Calculated properties

| Crystal | Symmetry | Case | Functional | Remark | Calculated bandgap energy [eV] | observed |
|---|---|---|---|---|---|---|
| Co2Pt3 intermetallic | #139 | (110) face, thickness t = 5.7 Å | HSE12s | - | 0.00 | - |
| Pt7Ag6 intermetallic | #166 | (10-11) face, thickness t = 9.0 Å | HISS | - | 0.00 | - |
| hafnium oxide (HfO2) | #60 | (010) face, thickness t = 11.4 Å | HSEsol+SOC | - | 5.65 | bulk HfO2 (phase not stated): band gap = 5.68 eV (approximate value) |
| L12 Al3Yb | - | - | HSE06 | - | 0.00 | band gap = 0 eV (a metal, no gap) |
| Sc5Ru4Rh intermetallic | #123 | (101) face, thickness t = 9.3 Å | HSE06 | - | 0.00 | - |
| Mg3HfTi2N6 | C2/m | (010) surface, 9.2 Å film | HSE06 | - | 2.13 | - |
| Lu2SiCl2 | #12 | - | PBEsol+D3 | - | 0.00 | - |
| V3Rh2 intermetallic | #139 | - | WC | - | 0.00 | - |
| vanadium tungsten germanide (VWGe4) | #123 | (110) face, thickness t = 9.3 Å | r²SCAN | - | 0.00 | - |
| TiIr3 intermetallic | #194 | (10-11) face, thickness t = 9.6 Å | HSE06 | - | 0.00 | - |
| YGaO3 | R-3c | - | DD-RSH-CAM | - | 7.24 | - |
| Sc5BiSe4 | Immm | (010) surface, 8.3 Å film | HSE06 | - | 0.00 | - |
| lithium calcium cobalt hydride (LiCaCoH6) | #216 | (110) face, thickness t = 4.7 Å | vdW-DF-C09 | - | 2.28 | - |
| strontium iron nitride (SrFeN2) | #14 | - | HSE06 | - | 0.00 | - |
| Cs2GeSeTe | #11 | (010) face, thickness t = 6.6 Å | HSE06 | - | 2.27 | - |
| florenskyite (FeTiP) | - | (001) face, thickness t = 13.4 Å | PBEsol+DMFT | - | 0.00 | - |
| Mg3ZnAl intermetallic | #12 | (110) face, thickness t = 8.4 Å | HISS | - | 0.00 | - |
| ScZr4In intermetallic | #65 | (010) face, thickness t = 7.1 Å | LDA | - | 0.00 | - |
| Zr3NiCu2Al3 intermetallic | #189 | (10-10) face, thickness t = 22.5 Å | GGA-PBEsol | - | 0.00 | - |
| K3Na3Bi2 | P3m1 | (11-20) surface, 14.1 Å film | HSE06 | - | 0.37 | - |
| Au4Ag5In | C2/m | (100) surface, 14.5 Å film | HSE12 | - | 0.00 | - |
| Ba2Ca3Ag2 intermetallic | #12 | (110) face, thickness t = 8.4 Å | HSE03 | - | 0.00 | - |
| ordered Hg0.5Zn0.5Se0.5Te0.5 | #31 | (100) face, thickness t = 8.5 Å | HSE06 | - | 1.90 | - |
| CaBe2Ge2-type Ni2CeAs2 | - | (100) face, thickness t = 6.3 Å | HSE06 | - | 0.00 | - |
| Ba2Sr6Au intermetallic | #225 | (111) face, thickness t = 21.1 Å | r²SCAN+SOC | - | 0.00 | - |
| SrPd2In intermetallic | #166 | (11-20) face, thickness t = 11.5 Å | r²SCAN | - | 0.00 | - |
| Co3Zn intermetallic | #187 | (11-20) face, thickness t = 3.8 Å | HSE12s | - | 0.00 | - |
| ordered Cs0.5K0.5ZnAs | #164 | (11-20) face, thickness t = 4.2 Å | HSE06 | - | 1.83 | - |
| RhAsTe | Pca21 | (100) surface, 9.2 Å film | GW (G0W0@r²SCAN) | doubtful | 0.57 | - |
| CaMgAg5 intermetallic | #119 | (100) face, thickness t = 10.6 Å | r²SCAN | - | 0.00 | - |
| RaPo3 | P4/mbm | (100) surface, 16.5 Å film | r²SCAN | - | 0.85 | - |
| Ti2MoAl3 | Cmmm | (100) surface, 8.1 Å film | HSE06 | - | 0.00 | - |